Calculated properties

formula  symmetry  case  functional  result  lab value
chalcopyrite cadmium silicon phosphide  -  uniaxially strained by -1.6% along [110]  HSE06  lattice constant a 5.648 Å; lattice constant c 10.59 Å; density 3.983 g/cm³; mean distance to the nearest neighbour 2.324 Å; shortest distance from Cd to its first shell of neighbours 2.551 Å; longest distance from Cd to its first shell of neighbours 2.564 Å  unstrained CdSiP2 (chalcopyrite, I-42d): density = 4 g/cm³; unstrained CdSiP2 (tetragonal, I-42d): a = 5.678, c = 10.423 Å
CrB-type niobium monoboride  -  -  r2SCAN  lattice constant a 3.296 Å; lattice constant b 8.743 Å; lattice constant c 3.166 Å; density 7.549 g/cm³; mean distance to the nearest neighbour 2.146 Å; shortest distance from Nb to its first shell of neighbours 2.408 Å  a = 3.297, b = 8.722, c = 3.165 Å (on the paper's own axes), density = 7.57 g/cm³ (δ, orthorhombic, theoretical density)
AlK₂F₆  P-3m1, trigonal  -  r2SCAN  lattice constant a 5.585 Å; lattice constant c 4.534 Å; density 2.972 g/cm³; mean distance to the nearest neighbour 2.015 Å; shortest distance from F to its first shell of neighbours 1.799 Å; longest distance from F to its first shell of neighbours 1.799 Å  -
BiIn₅Te₉  Cm, monoclinic  -  r²SCAN+D3(BJ)  lattice constant a 7.526 Å; lattice constant b 12.71 Å; lattice constant c 10.46 Å; density 6.589 g/cm³; mean distance to the nearest neighbour 2.902 Å; β of the conventional cell 103.4 °  -
Pb₄Ge₃Sn  Amm2, orthorhombic  at p = 1 GPa  r2SCAN  lattice constant a 4.467 Å; lattice constant b 9.023 Å; lattice constant c 12.96 Å; density 7.407 g/cm³; mean distance to the nearest neighbour 2.686 Å  -
Ga₂Ni₄ZrHf₃Sb₂  C2, monoclinic  uniaxially strained by -1.2% along [001]  HSE06  lattice constant a 8.383 Å; lattice constant b 11.93 Å; lattice constant c 5.883 Å; density 9.859 g/cm³; mean distance to the nearest neighbour 2.539 Å; shortest distance from Sb to its first shell of neighbours 2.557 Å  -
Y₅Ge₃  P6₃/mcm, hexagonal  -  r2SCAN  lattice constant a 8.493 Å; lattice constant c 6.439 Å; density 5.469 g/cm³; mean distance to the nearest neighbour 2.956 Å  a = 8.47, c = 6.35 Å (hexagonal), density = 5.4 g/cm³ (hexagonal)
Sn₂HfSiO₈  Immm, orthorhombic  -  r2SCAN  lattice constant a 6.156 Å; lattice constant b 6.532 Å; lattice constant c 6.636 Å; density 7.118 g/cm³; mean distance to the nearest neighbour 1.907 Å  -
C₄H₆N₆O₃  C2/c, monoclinic  -  HSE06+D3  lattice constant a 12.77 Å; lattice constant b 8.727 Å; lattice constant c 7.103 Å; density 1.685 g/cm³; mean distance to the nearest neighbour 1.144 Å; β of the conventional cell 112.0 °  a = 12.844, b = 8.919, c = 6.988 Å (100 K, X-ray diffraction, on the paper's own axes)
TaNbPd6  P21/m  -  r2SCAN  lattice constant a 4.867 Å; lattice constant b 4.571 Å; lattice constant c 11.01 Å; density 12.37 g/cm³; mean distance to the nearest neighbour 2.748 Å; β of the conventional cell 90.00 °  -
MnFe3PdNi  Pm  -  PBEsol  lattice constant a 4.154 Å; lattice constant b 2.738 Å; lattice constant c 6.216 Å; density 9.266 g/cm³; mean distance to the nearest neighbour 2.409 Å; β of the conventional cell 100.8 °  -
TiTa₂HfO₈  P2/m, monoclinic  at p = 2.5 GPa  r2SCAN  lattice constant a 4.772 Å; lattice constant b 3.089 Å; lattice constant c 9.489 Å; density 8.504 g/cm³; mean distance to the nearest neighbour 2.001 Å; shortest distance from Hf to its first shell of neighbours 2.052 Å  -
Be2Si2P3As  C2  -  HSE06  lattice constant a 5.151 Å; lattice constant b 5.157 Å; lattice constant c 6.294 Å; density 2.944 g/cm³; mean distance to the nearest neighbour 2.196 Å  -
Nb₅CN₄  R-3m, rhombohedral  at p = 15 GPa  r2SCAN  lattice constant a 3.091 Å; lattice constant c 37.72 Å; density 8.501 g/cm³; mean distance to the nearest neighbour 2.168 Å; shortest distance from Nb to its first shell of neighbours 2.153 Å; longest distance from Nb to its first shell of neighbours 2.237 Å  -
Au2CuSn  Fm-3m  at 4 GPa  r2SCAN  lattice constant a 6.498 Å; density 13.95 g/cm³; mean distance to the nearest neighbour 2.814 Å; shortest distance from Cu to its first shell of neighbours 2.814 Å; longest distance from Cu to its first shell of neighbours 2.814 Å; change in volume -3.338 %  -
Sr2WTiO6  C2/m  -  r2SCAN  lattice constant a 9.667 Å; lattice constant b 5.581 Å; lattice constant c 5.581 Å; density 6.793 g/cm³; mean distance to the nearest neighbour 2.128 Å; β of the conventional cell 125.3 °  -